At the PBE level, the (11-20) ZnO surface (9.9 Å film) shows a conduction band minimum below the vacuum level of 4.9 eV. Experimentally, it has an electron affinity of 4.38 eV ((11-20) face).